Calculated properties

SrSb₂O₄ in R3̄m | LDA | computed smallest valence-to-conduction band gap at the same k-point: 2.239 eV
TaCrAl₆ in P4/mmm | PET-OMat-S (machine-learned potential) (remark: without LO-TO splitting) | highest-frequency Γ mode without LO–TO splitting: 371 1/cm
Mg₄Hg₂STe₅ in P3m1, at a pressure of 1 GPa | HSE | average DOS within approximately ±0.4 eV of the Fermi level: 0.163 states/eV per atom
TiSiC₂ in P6₃mc, +2.4% shear, axes [0001] and [112̄0] | HSE | computed smallest valence-to-conduction band gap at the same k-point: 1.887 eV
scheelite-type KTcO4 in I41/a, +1.6% biaxial strain in the (001) plane | GGA-PBEsol | lattice parameter along the a axis: 5.745 Å | c-axis length: 12.41 Å | ρ: 3.259 g/cm^3 | avg. NN distance rNN: 1.890 Å | d_min(O–first shell): 1.713 Å | longest O bond length in the first coordination shell: 1.713 Å; vs lab value: unstrained KTcO4 (I41/a): a = 5.647, c = 12.91 Å
CrSe in P6₃/mmc | HSE | net spin moment: 2.0 μB per atom
Na₂Mg₂AsP in P4̄m2 | PET-OMAD-S (machine-learned potential) | compression modulus: 42 GPa
In4AlAs2Sb3 in Imm2 | r²SCAN | volume: 31 Å³/atom
La₄SnAsTe₂ in P2/m, same cell size and shape as La₄GeAsTe₂ | HSE | average DOS within approximately ±0.2 eV of the Fermi level: 0.287 states/eV per atom
PbSnSeTe in P6₃mc | LC-ωPBE | computed bandgap energy: 4.7 eV
SrCa₄Ag₅ in P4/mmm, (001) plane strained biaxially by +1%, remaining dimensions unchanged | r2SCAN+SOC | computed bandgap energy: 0.0 eV
Pb₂TiO₄ in I4/mmm, at a pressure of 6 GPa | HSE | computed bandgap energy: 2.4 eV
MgZr₄Co₅ in P4/mmm | SevenNet-0 (machine-learned potential) | volume: 16 Å³/atom
Cd7ZnSeTe7 in R3m, -2% biaxial strain in the (0001) plane | MACE-MPA-0 (machine-learned potential) | volume: 34 Å³/atom
FeCo₄Pt in F4̄3m | r²SCAN | softest optical mode frequency at q = 0 (negative if unstable): 52.51 1/cm
MnAlGe in Pmmn, spins 90° spiral | LDA | net spin moment: 0.0 μB per atom; vs lab value: MnAlGe (Cu2Sb type, P4/nmm): saturation moment per atom 0.567 μB
Pt₄GeSi in P4/mmm | GGA-PBEsol | computed bandgap energy: 0.0 eV
rambergite (MnS), at a pressure of 1 GPa | mBEEF (remark: not the ground state) | volume: 22 Å³/atom; vs lab value: MnS (F-43m) at ambient pressure: volume 21.95 Å³/atom (diffraction)
HfTiBr₆ in P3̄1m | r2SCAN+D3(BJ) (remark: doubtful: the cell's symmetry or starting geometry may have kept it from a lower structure) | computed bandgap energy: 0.0 eV
C₂H₆Cl₅TaTe in Cmc2₁, at a pressure of 2 GPa | r2SCAN+D3(BJ) | direction-averaged hole mass mh (harmonic mean): 1.411 mₑ
Ca₂Pd₃AgGa₄ in P4̄m2, under biaxial strain of +0.5% in the (001) plane | PET-OMAD-S (machine-learned potential) | volume: 19 Å³/atom
Pb3Si in Pmma | LDA | computed bandgap energy: 0.0 eV
FeRhAl2 in P4/mmm, on the lattice of FeCoAl2 | GGA-PBEsol | C12: 199.2 GPa | C13: 192.5 GPa | C33: 463.9 GPa | C44: 171.8 GPa | largest atomic spin magnetic moment: 0.316 μ_B | Poisson's ratio νH in the Hill approximation: 0.270
Hf₅TaVC₃ in P3m1, at a pressure of 4.5 GPa | vdW-DF2 | average DOS within approximately ±0.2 eV of the Fermi level: 0.608 states/eV per atom | spin polarization around the Fermi energy: -7.47 % | largest atomic spin magnetic moment: 0.889 μ_B
ScPTe in P4/nmm, same cell size and shape as ScAsTe | r2SCAN+SOC | average DOS within approximately ±0.2 eV of the Fermi level: 0.394 states/eV per atom
Ti₂Fe₂Rh₂AlGa in P4̄m2 | HSEsol | computed bandgap energy: 1.0 eV
Cs4RbAuO2Se in P4/mmm | SevenNet-0 (machine-learned potential) | formation energy: -1.0 eV atom⁻¹
Ca₃Ga₂O₆ in I4/mmm, uniaxial [100] strain of -1% | r²SCAN | absorption edge at α = 10 μm⁻¹: 4.999 eV | reflectance at 589 nm: 10.75 % | refractive index at a wavelength of 589 nm: 1.976 | k at 589 nm: 0.000 | refractive index at a wavelength of 193 nm: 2.367 | k at 193 nm: 0.513
MoP in P63/mmc, -1% biaxial strain in the (0001) plane | LDA (remark: without LO-TO splitting) | highest-frequency Γ mode without LO–TO splitting: 476 1/cm; vs lab value: unstrained MoP (P-6m2): highest zone-centre phonon 409 cm⁻¹ (single crystal, Raman at room temperature)
KFeO6Cl in P312, at 5 GPa | HSE | lattice parameter along the a axis: 4.641 Å | c-axis length: 5.706 Å | ρ: 3.531 g/cm^3 | avg. NN distance rNN: 1.766 Å | average Cl-site bond length (6 nearest neighbors): 1.637 Å
NbCo3 in I4/mmm, at 4.5 GPa | GGA-PBEsol | net spin moment: 0.4 μB per atom; vs lab value: NbCo3 (C15, Fd-3m) at ambient pressure: saturation moment per atom 0.128 μB
ZrPt₂S₆ in C2/m, uniaxial [010] strain of -0.5% | HSE06+D3 | computed bandgap energy: 1.9 eV